Computed values

Within r²SCAN+rVV10 with HSE06 band edges, an orthorhombic NaAlF4(010)/tetragonal SrMoO4(001) heterostructure is found to have a valence band discontinuity ΔEv (positive if higher in the film) of -1.92 eV and a conduction band discontinuity ΔEc (positive if higher in the film) of 2.19 eV.

Within r²SCAN+rVV10 with HSE06 band edges, B1 MgO(100) covered by hexagonal NbN(10-12), coincidence cell 2 (remark: this method failed a lab check: a barrier's change between two metals on one substrate) is found to have an n-type SBH of 2.43 eV and a p-type SBH of 4.27 eV.

TlGaO3 (P63/mmc) was studied in r²SCAN+rVV10, where its magnetic moment equals 0.00 μB per atom.

a cubic RbCl(100)/B1 LuN(100) stack, coincidence cell 2 was studied in r²SCAN+rVV10, where its work of separation equals 0.317 J m-2, its shortest film–substrate distance equals 3.10 Å and its interfacial dipole energy equals -0.972 eV.

Within r2SCAN, B2 MgPd(111) is found to have a surface energy of 1.41 J m-2.

Within r²SCAN+rVV10, an orthorhombic SrSnO3(010)/cubic CaS(100) stack is found to have a work of separation of 2.04 J m-2, a shortest film–substrate distance of 2.40 Å and an interfacial dipole energy of -0.132 eV.

Within r2SCAN, AlB2-type HfB2 (P6/mmm) is found to have a modulus of rigidity of 253 GPa and a Young modulus of 572 GPa. Experimentally, it has a shear modulus of 236 GPa (hexagonal, average shear modulus) and a Young's modulus of 500 GPa (polycrystal).

Sc0.8Hf0.2O0.97N0.42 on a 4H-SiC substrate was studied in dielectric-dependent PBE0 (remark: a learned potential made the glass), where its calculated insulator band gap equals 4.07 eV.

Within r²SCAN+rVV10, a cubic SrF2(110)/tetragonal Pb2ZrTiO6(100) [perovskite (110)] stack is found to have a shortest film–substrate distance of 2.17 Å.

Cr5B6 (Cmmm) was studied in PBEsol, where its average volume per atom equals 7.9 Å³/atom.

cubic NaCl(100) covered by tetragonal TiAl3(001), coincidence cell 2 was studied in r²SCAN+rVV10 with HSE06 band edges (remark: this method failed a lab check: a barrier's change between two metals on one substrate), where its n-type SBH equals 2.32 eV and its p-type SBH equals 4.37 eV.

Within r²SCAN+rVV10, a rhombohedral RbTmS2(10-14)/B3 AlSb(110) stack is found to have a work of separation of 0.498 J m-2, a shortest film–substrate distance of 2.35 Å and an interfacial dipole energy of -1.53 eV.

Pm-3m BaNbO3(111) on R-3c AlF3(0001), fit 4 was studied in r²SCAN+rVV10, where its shortest film–substrate distance equals 2.08 Å and its interfacial dipole energy equals -1.50 eV.

Within r²SCAN+rVV10 with HSE06 band edges, Fm-3m CeO2(110) on Pnma GeSe(001) is found to have a valence band discontinuity ΔEv (positive if higher in the film) of -1.45 eV and a conduction band discontinuity ΔEc (positive if higher in the film) of 0.695 eV.

a face-centered cubic Al(111)/α-B6O(0001) stack, coincidence cell 2 was studied in r²SCAN+rVV10 (remark: this method failed a lab check: work of separation), where its work of separation equals 2.49 J m-2.

Within r2SCAN, the (120) surface of InAlN2 (Pna21) is found to have a surface energy of 1.87 J m-2.

Within r²SCAN+rVV10 with HSE06 band edges, P4/nmm BiOBr(001) on Pnma Sb2Se3(100) is found to have a valence band discontinuity ΔEv (positive if higher in the film) of -2.34 eV and a conduction band discontinuity ΔEc (positive if higher in the film) of -0.882 eV.

a cubic NaF(100)/chalcopyrite-type CuPN2(101) stack was studied in r²SCAN+rVV10, where its work of separation equals 0.615 J m-2, its shortest film–substrate distance equals 1.95 Å and its interfacial dipole energy equals -1.55 eV.

Within r²SCAN with hybrid band edges, amorphous La0.6Si0.4O1.24N0.31 on 4H-SiC (remark: a learned potential made the glass) is found to have a valence band offset (VBO, barrier for holes) of 0.988 eV.

Within r²SCAN+rVV10, Pm-3m RuAl(110) on P63mc AlN(11-20), fit 2 is found to have a shortest film–substrate distance of 1.92 Å and an interfacial dipole energy of 0.550 eV.

an α-CaF2(111)/SiO2(101) (P4_12_12) heterostructure was studied in r²SCAN+rVV10 with HSE06 band edges, where its valence band discontinuity ΔEv (positive if higher in the film) equals -0.843 eV and its conduction band discontinuity ΔEc (positive if higher in the film) equals 1.09 eV.

Within r2SCAN, TiVWB6 (P-6m2) is found to have a maximum on-site magnetic moment of 0.66 μB, a saturation magnetisation μ_0M_s of 0.00 T, an absolute spin polarisation at the Fermi level of 0.00 % and a ferromagnetic stabilization energy relative to the lowest competing magnetic order of -10 meV per magnetic atom.

Within r²SCAN+rVV10, P42/n Nb3Si(100) on Fm-3m Li3Sb(100) (remark: this method failed a lab check: work of separation) is found to have a work of separation of 1.95 J m-2.

a tetragonal TaAs(103)/cubic HgF2(111) stack was studied in r²SCAN+rVV10, where its shortest film–substrate distance equals 1.95 Å and its interfacial dipole energy equals -1.32 eV.